Simulation summary

ilmenite-type magnesium metastannate by GGA-PBEsol => calculated smallest direct gap 3.001 eV
4H-zinc(II) sulfide, initial space group P63mc, form 1 by DFT-LDA => calculated smallest direct gap 2.417 eV; vs measured: band gap 3.85 eV (4H)
HfPtGe in F-43m, in the unit cell of TiPtGe by GW (G0W0@PBE) => calculated smallest direct gap 2.875 eV
cubic strontium titanium oxide in Pm-3m, (001)-plane biaxial strain: +4.5% by GGA-PBE => calculated smallest direct gap 2.013 eV; vs measured: unstrained SrTiO3 (cubic perovskite, Pm-3m): smallest direct gap 3.77 eV (single crystal, 300 K, spectroscopic ellipsometry)
Cu2O (dicopper oxide) in Pn-3m, under 2 GPa pressure by HSE => calculated smallest direct gap 2.102 eV; vs measured: Cu2O (Pn-3m) at ambient pressure: band gap 2.2 eV (direct)
Hf3ZrO8 in Amm2, +1.6% equibiaxial strain in (100), other strain components zero by GLLB-SC => calculated smallest direct gap 7.711 eV
NbN (niobium mononitride) in I41md by mBJ => calculated smallest direct gap 0.873 eV
wurtzite CdSe in P63mc, +2.4% biaxial strain in the (0001) plane by LDA (VWN) => calculated smallest direct gap 0.166 eV; vs measured: unstrained CdSe (hexagonal, P63mc): band gap 1.74 eV